{"compound": "orthorhombic TaCoIrNi", "space_group": "Pmmm", "method": "LDA", "elastic Debye temperature [K]": 436.8}
{"compound": "monoclinic B2SbAs", "space_group": "Cm", "system": "+3% axial strain in the [100] direction", "method": "HSE06", "calculated band gap [eV]": 1.13}
{"compound": "monoclinic Mg2V3O8", "space_group": "C2/m", "system": "(001)-plane biaxial strain: -3%", "method": "WC", "magnetic moment [μB per atom]": 0.08}
{"compound": "orthorhombic cesium orthovanadate (Cs3VO4)", "space_group": "Imm2", "system": "using the Cs3TaO4 cell parameters", "method": "HLE17", "electron effective mass [electron masses]": 2.84}
{"compound": "monoclinic In5BN5Sb", "space_group": "Cm", "method": "PBEsol", "remark": "doubtful: the cells may differ in a second way, such as a distortion that only some of them made, so their differences needn't come from the stated change", "volume [Å³ per atom]": 15.8}
{"compound": "baddeleyite-type TaNO", "method": "r2SCAN", "volume [Å³ per atom]": 10.7, "measured": "volume = 10.66 Å³/atom (diffraction)"}
{"compound": "Hf3SSeTe4", "space_group": "P3m1", "system": "at 6 GPa", "method": "r2SCAN+D3(BJ)", "density of states within about 0.2 eV of the Fermi level [states/eV per atom]": 0.213}
{"compound": "tetragonal mercurous fluoride (HgF)", "space_group": "I4/mmm", "system": "external pressure of 1 GPa", "method": "PET-OMat-S+D3(BJ) (machine-learned potential)", "volume [Å³ per atom]": 18.6, "measured": "HgF (I4/mmm) at ambient pressure: volume = 18.25 Å³/atom (diffraction)"}
{"compound": "cubic cadmium sulphide", "space_group": "F-43m", "system": "+3% [110] uniaxial strain, lateral dimensions fixed", "method": "r2SCAN", "electron effective mass [electron masses]": 0.15, "measured": "unstrained CdS (wurtzite, zincblende): electron mass = 0.21 m_e (300 K)"}
{"compound": "33R-silicon carbide", "system": "(10-10)-plane biaxial strain: +1.2%", "method": "PBEsol", "hole mass (harmonic mean over directions) [m_e]": 0.690, "energy relative to the unstrained cell [meV/atom]": 4.934, "mean in-plane stress, positive in tension [GPa]": 6.314, "measured": "unstrained SiC (α, hexagonal, P63mc): hole mass = 1 m_e"}
{"compound": "orthorhombic Hf4Mn", "space_group": "Ibam", "system": "(001)-plane biaxial strain: -0.5%", "method": "r2SCAN", "magnetic moment [μB per atom]": 0.22}
{"compound": "tetragonal magnesium telluride (MgTe)", "space_group": "P4_2/mnm", "system": "-0.5% axial strain in the [100] direction", "method": "PBEsol", "volume [Å³ per atom]": 34.8, "measured": "unstrained MgTe (P63mc): volume = 32.42 Å³/atom (diffraction)"}
{"compound": "tetragonal cesium lead bromide (CsPbBr3)", "space_group": "I4/mcm", "method": "PBEsol", "volume [Å³ per atom]": 39.2, "measured": "CsPbBr3 (Pnma): volume = 39.66 Å³/atom (293 K, diffraction)"}
{"compound": "tetragonal BaCuGa3", "space_group": "I4mm", "method": "PBEsol", "volume [Å³ per atom]": 20.9}
{"compound": "trigonal ZrV2SnSe8", "space_group": "P-3m1", "system": "non-spin-polarized", "method": "rev-vdW-DF2", "density of states within about 0.4 eV of the Fermi level [states/eV per atom]": 0.641, "energy relative to the ferromagnetic start [meV per V atom]": 129.7}
{"compound": "cubic LiNbIrAl", "space_group": "F-43m", "method": "optPBE-vdW", "volume [Å³ per atom]": 14.7}